DFT results

formula; symmetry; measured; theory; result
FeB-type titanium monosilicide; Pnma, #62; linear thermal expansion coefficient 8.82 10⁻⁶/K (orthorhombic); r2SCAN, quasi-harmonic to first order; "mean linear thermal expansion coefficient at room temperature from r2SCAN 8.0 ppm/°C; mean linear CTE (300–1000 K, r2SCAN) 9.16 ppm/°C; Grüneisen γ (300 K, r²SCAN) 1.52; αV BT (300 K, r²SCAN) 3.61 MPa/K"
Fe2Mn3Si3; P6_3/mcm, #193; -; r2SCAN, quasi-harmonic to first order; "mean linear thermal expansion coefficient at room temperature from r2SCAN 10.7 ppm/°C; mean linear CTE (300–1000 K, r2SCAN) 11.8 ppm/°C; Grüneisen γ (300 K, r²SCAN) 1.60; αV BT (300 K, r²SCAN) 4.78 MPa/K"
GeMg2P4Si; I-4, #82; -; r2SCAN, quasi-harmonic to first order; "mean linear thermal expansion coefficient at room temperature from r2SCAN 4.3 ppm/°C; mean linear CTE (300–1000 K, r2SCAN) 5.3 ppm/°C; Grüneisen γ (300 K, r²SCAN) 0.57; αV BT (300 K, r²SCAN) 0.93 MPa/K; r2SCAN a-axis CTE at room temperature 7.8 ppm/°C; r2SCAN lattice thermal expansion coefficient (1/b)(db/dT) at room temperature 7.8 ppm/°C"
S2Sc3Se; P-3m1, #164; -; r2SCAN, quasi-harmonic to first order; "mean linear thermal expansion coefficient at room temperature from r2SCAN 13.3 ppm/°C; mean linear CTE (300–1000 K, r2SCAN) 14.4 ppm/°C; Grüneisen γ (300 K, r²SCAN) 1.86; αV BT (300 K, r²SCAN) 3.85 MPa/K"
HfGeH; C2/m; -; r2SCAN, quasi-harmonic to first order; "mean linear thermal expansion coefficient at room temperature from r2SCAN 8.5 ppm/°C; mean linear CTE (300–1000 K, r2SCAN) 9.5 ppm/°C; Grüneisen γ (300 K, r²SCAN) 1.37; αV BT (300 K, r²SCAN) 2.84 MPa/K"
Si6TiW2; C222, #21; -; r2SCAN, quasi-harmonic to first order; "mean linear thermal expansion coefficient at room temperature from r2SCAN 7.2 ppm/°C; mean linear CTE (300–1000 K, r2SCAN) 8.0 ppm/°C; Grüneisen γ (300 K, r²SCAN) 1.64; αV BT (300 K, r²SCAN) 4.31 MPa/K"
yttrium dodecaboride; Fm-3m, #225; linear thermal expansion coefficient 6.6 10⁻⁶/K; r2SCAN, quasi-harmonic to first order; "mean linear thermal expansion coefficient at room temperature from r2SCAN 3.9 ppm/°C; mean linear CTE (300–1000 K, r2SCAN) 6.4 ppm/°C; Grüneisen γ (300 K, r²SCAN) 0.95; αV BT (300 K, r²SCAN) 2.51 MPa/K"
GaO6Y3; Cmc2_1, #36; linear thermal expansion coefficient 10.7 10⁻⁶/K (polycrystal, 69.98% dense, 295 to 1273 K, dilatometry); r2SCAN, quasi-harmonic to first order; "mean linear thermal expansion coefficient at room temperature from r2SCAN 8.5 ppm/°C; mean linear CTE (300–1000 K, r2SCAN) 9.8 ppm/°C; Grüneisen γ (300 K, r²SCAN) 1.52; αV BT (300 K, r²SCAN) 3.73 MPa/K"
C3HfZr2; Immm, #71; -; r2SCAN, quasi-harmonic to first order; "mean linear thermal expansion coefficient at room temperature from r2SCAN 5.9 ppm/°C; mean linear CTE (300–1000 K, r2SCAN) 6.95 ppm/°C; Grüneisen γ (300 K, r²SCAN) 1.67; αV BT (300 K, r²SCAN) 4.08 MPa/K"
B4Cr3; Immm, #71; linear thermal expansion coefficient 11.8 10⁻⁶/K (Ta3B4 type); r2SCAN, quasi-harmonic to first order; "mean linear thermal expansion coefficient at room temperature from r2SCAN 6.0 ppm/°C; mean linear CTE (300–1000 K, r2SCAN) 7.6 ppm/°C; Grüneisen γ (300 K, r²SCAN) 1.09; αV BT (300 K, r²SCAN) 3.67 MPa/K"
double perovskite barium manganese tungstate; Fm-3m, #225; -; r2SCAN, quasi-harmonic to first order; "mean linear thermal expansion coefficient at room temperature from r2SCAN 9.9 ppm/°C; mean linear CTE (300–1000 K, r2SCAN) 10.8 ppm/°C; Grüneisen γ (300 K, r²SCAN) 1.60; αV BT (300 K, r²SCAN) 3.94 MPa/K"
Co3Fe4; R-3m, #166; -; r2SCAN, quasi-harmonic to first order; "mean linear thermal expansion coefficient at room temperature from r2SCAN 8.7 ppm/°C; mean linear CTE (300–1000 K, r2SCAN) 9.4 ppm/°C; Grüneisen γ (300 K, r²SCAN) 1.54; αV BT (300 K, r²SCAN) 5.10 MPa/K"
Cu2CdSnTe2S2; C2; -; r2SCAN+rVV10, quasi-harmonic to first order; "mean linear thermal expansion coefficient at room temperature from r2SCAN 8.3 ppm/°C; mean linear CTE (300–1000 K, r2SCAN) 8.9 ppm/°C; Grüneisen γ (300 K, r²SCAN) 0.97; αV BT (300 K, r²SCAN) 1.52 MPa/K"
Ho2S2Se; Immm, #71; -; r2SCAN, quasi-harmonic to first order; "mean linear thermal expansion coefficient at room temperature from r2SCAN 7.4 ppm/°C; mean linear CTE (300–1000 K, r2SCAN) 7.8 ppm/°C; Grüneisen γ (300 K, r²SCAN) 0.84; αV BT (300 K, r²SCAN) 1.20 MPa/K"
LuO2Sc; R-3m, #166; -; r2SCAN, quasi-harmonic to first order; "mean linear thermal expansion coefficient at room temperature from r2SCAN 6.6 ppm/°C; mean linear CTE (300–1000 K, r2SCAN) 7.7 ppm/°C; Grüneisen γ (300 K, r²SCAN) 1.13; αV BT (300 K, r²SCAN) 2.46 MPa/K"
CoNiV6; Pm-3, #200; -; r2SCAN, quasi-harmonic to first order; "mean linear thermal expansion coefficient at room temperature from r2SCAN 7.0 ppm/°C; mean linear CTE (300–1000 K, r2SCAN) 7.6 ppm/°C; Grüneisen γ (300 K, r²SCAN) 1.46; αV BT (300 K, r²SCAN) 4.54 MPa/K"